Computed values

When MnO3Ti (R-3) is measured, the ordered moment is 4.55 μB (trigonal, for Mn, 4.2 K). When pyrophanite (MnO3Ti) is calculated with GGA-PBE, the hole effective mass (harmonic mean over directions) is 2.694 m_e and the largest local spin magnetic moment μ_spin is 4.306 μ_B.

We ran GGA-PBEsol on VMoN2 (P4/mmm) (on the lattice of HfMoN2) and found that its magnetic moment is 0.2 μ_B/atom.

When Si4TaZr (F222) (fixed TiTaSi4 cell) is calculated with PBE+SOC, the density of states N(E) averaged over approximately EF ± 0.2 eV is 0.193 states/eV per atom.

Measurements on unstrained Se2W (P63/mmc) find a volume of 20.26 Å³/atom (diffraction). When 2H-Se2W (ε_biax = -0.5% in the (0001) plane) is calculated with PBE+D3(BJ), the volume per atom is 20 Å^3/atom.

In the lab, unstrained CoFeNiPt (alloy, Fm-3m) shows a saturation moment per atom of 1.452 μB (50 K, isothermal magnetization). We ran GGA-PBEsol on CoFeNiPt (Pmmm) (under uniaxial strain of -0.8% in the [001] direction) and found that its magnetic moment is 1.4 μ_B/atom.

We ran GGA-PBEsol on Al8As7Sb (Pm) (+2% equibiaxial strain in (001), other strain components zero) and found that its calculated bandgap energy is 1.1 eV.

When anatase O2Ti (I4_1/amd) (ε_biax = -1% in the (001) plane) is calculated with PET-MAD-S 1.6+D3(BJ) (machine-learned potential), the energy relative to the unstrained structure is 2.061 meV atom⁻¹ and the mean biaxial stress (tension positive) is -2.924 GPa.

We ran GGA-PBE on AsBrCaMg (Pmm2) (P = 1 GPa) and found that its cell length a is 4.627 Å, its unit cell dimension b is 4.758 Å, its length of lattice vector c is 5.803 Å, its mass density is 2.849 g cm⁻³, its mean NN distance is 2.678 Å and its d_min(Ca–first shell) is 2.809 Å.

We ran GGA-PBE on W3MoGe3Si5 (Cm) (-0.8% uniaxial strain along [001]) and found that its volume per atom is 14 Å^3/atom.

Experimentally, I2Mn (P-3m1) has a band gap of 4.4 eV (film, 1 layer, scanning tunnelling microscopy and spectroscopy). When I2Mn (C2/m) (under uniaxial strain of -1.6% in the [010] direction) is calculated with LDA, the calculated bandgap energy is 0.8 eV.

When Al4As3Sb (Cm) (ε_biax = +3% in the (010) plane) is calculated with LDA, the hole effective mass (harmonic mean over directions) is 0.205 m_e, the energy relative to the unstrained structure is 18.73 meV atom⁻¹ and the mean biaxial stress (tension positive) is 4.082 GPa.

When LaYTa2O8 (C2) is calculated with LDA, the conduction-band effective mass is 1.30 m_e.

When Br6MoV (P-31m) is calculated with RPBE, the density of states N(E) averaged over approximately EF ± 0.2 eV is 0.563 states/eV per atom, the spin polarization near the Fermi level is 69.51 % and the largest local spin magnetic moment μ_spin is 1.755 μ_B.

When ScTiGa2 (Pmm2) is calculated with PET-OMAD-S (machine-learned potential) (remark: without LO-TO splitting), the highest-frequency Γ mode without LO–TO splitting is 279 cm-1.

Experiment gives O5Ta2 (Pmmm) at ambient pressure a volume of 12.73 Å³/atom (diffraction). When B-O5Ta2 (C2/c) (P = 4 GPa) is calculated with r²SCAN, the volume per atom is 12 Å^3/atom.

When PbCd3Se4 (Cm) (-1.2% biaxial strain in the (100) plane) is calculated with LDA, the maximum first-shell bond length around cadmium is 2.779 Å and the out-of-plane strain normal to (100) is 0.940 %.

When AlGa4InN6 (Cm) (shear strain of +0.75% between the [100] and [010] directions) is calculated with GGA-PBE, the conduction-band effective mass is 0.16 m_e.

We ran GGA-PBEsol on AlAs2Ga2N (P3m1) and found that its ΘD (elastic) is 351.6 K.

When AsBe2Li2Sb (P-6m2) is calculated with GGA-PBEsol, the ΘD (elastic) is 372.8 K.

Measurements on YTaO4 (M fergusonite (monoclinic)) find a highest zone-centre phonon of 825 cm⁻¹ (Raman-active modes only, Raman spectroscopy). When YTaO4 (I-4m2) is calculated with MACE-MPA-0 (machine-learned potential) (remark: without LO-TO splitting), the highest-frequency Γ mode without LO–TO splitting is 671 cm-1.

When AlAsBN (P-6m2) is calculated with LDA (VWN), the conduction-band effective mass is 0.25 m_e.

In experiments on O3W (hexagonal, P6/mmm), the band gap is 2.74 eV (nanostructure, UV-vis diffuse reflectance). When hexagonal O3W (P6/mmm) is calculated with HSE06@PBE, the calculated bandgap energy is 2.2 eV.

When As4BGaIn2 (Pm) is calculated with LDA (remark: doubtful: it includes the strain energy of another functional's geometry), the formation energy from the elements is 0.0 eV per atom.

We ran MACE-MPA-0 (machine-learned potential) on Cu3S2Se (P-6m2) and found that its formation energy from the elements is -0.2 eV per atom.